Formula  Space group  measured  Theory  Remark  Highest zone-center phonon [cm-1]
tantalum diarsenide  No. 181  TaAs2 (C2/m): highest zone-centre phonon 286 cm⁻¹ (by Raman scattering, on a single crystal)  optB88-vdW  without LO-TO splitting  202